Simulation summary

compound; symmetry; system; experiment; method; result
SiF4; I-43m; at p = 4 GPa; SiF4 (I-43m) at ambient pressure: volume = 15.83 Å³/atom (diffraction); r2SCAN+D3(BJ); volume per atom 12.3 Å^3/atom
PbSnO3; R-3; -; PbSnO3 (Fd-3m): band gap = 2.8 eV (powder, UV-vis diffuse reflectance); GW (G0W0@HSE06); calculated band-gap energy 4.85 eV
LiBaOH; P4/nmm; -; -; mBEEF; me* 0.52 mₑ
Cd3HgSTe3; Pm; at p = 1.5 GPa; -; PET-OMat-S (machine-learned potential); frequency of the lowest Γ-point optical mode (negative values denote imaginary frequencies) 15.10 cm⁻¹